Experimentally, unstrained In2O3 (Ia-3) has a band gap of 2.95 eV (ceramic, diffuse reflectance). corundum-type In2O3 (R-3c, #167) (+1% (10-10) biaxial strain) was studied in HSE06@PBE, where its calculated direct gap Eg,dir equals 2.304 eV.

cadmium tin zinc oxide (Cd2SnZnO4) (Pmm2, #25) was studied in PBE+U, where its calculated direct gap Eg,dir equals 1.484 eV.

A sheet of Ge3S4Se2 was studied in HSE06@PBE, where its calculated direct gap Eg,dir equals 0.756 eV.

Within PBE+D3(BJ), InGa3Se2S2 (P3m1) (-1.5% uniaxial strain along [1-100]) is found to have a calculated direct gap Eg,dir of 1.055 eV.

indium tantalum oxide (InTaO4) (Cmmm, #65) (in the unit cell of InVO4) was studied in PBE, where its calculated direct gap Eg,dir equals 2.643 eV.

Experiment gives SiC (3C, F-43m) a smallest direct gap of 6.0 eV (298 K). Within HSEsol, 14H-SiC (P3m1) is found to have a calculated direct gap Eg,dir of 3.878 eV.

Within PBE0, potassium niobium oxide (KNbO3) (Amm2, #38) ([100], [010] shear strain component = +2.25%) is found to have a calculated direct gap Eg,dir of 4.956 eV.

Within HSE06, a sheet of lead cadmium bromide (PbCdBr4) (biaxial in-plane strain ε = -0.5%) is found to have a calculated direct gap Eg,dir of 4.575 eV.

ordered Ba0.5Ca0.5ZrO3 (P4/mmm, #123) was studied in PBE, where its calculated direct gap Eg,dir equals 3.516 eV.

Hf3ZrO8 (Amm2) was studied in HSE06@PBE, where its calculated direct gap Eg,dir equals 6.514 eV.

Within PBE0@PBE, Sb2SSeTe (R3m, #160) is found to have a calculated direct gap Eg,dir of 1.106 eV.

ordered Hf0.5Ti0.5O2 (Cm, #8) was studied in PBE0, where its calculated direct gap Eg,dir equals 5.591 eV.

When Mg0.5Zn0.5O (alloy, P63mc) is measured, the band gap is 4.5 eV (film). Within HSE06, ordered Mg0.5Zn0.5O (Pmc21, #26) is found to have a calculated direct gap Eg,dir of 3.865 eV.

When TlPbI3 (Cmcm) at ambient pressure is measured, the band gap is 2.3 eV. Within GW (G0W0 from PBE), thallium lead iodide (TlPbI3) (Pm-3m, #221) (pressurized to 2 GPa) is found to have a calculated direct gap Eg,dir of 1.167 eV.

Ga2S2Te (I41md, #109) was studied in vdW-DF2, where its calculated direct gap Eg,dir equals 2.058 eV.

Within HSE06@PBE, Hf5SiN8 (R-3m, #166) is found to have a calculated direct gap Eg,dir of 2.407 eV.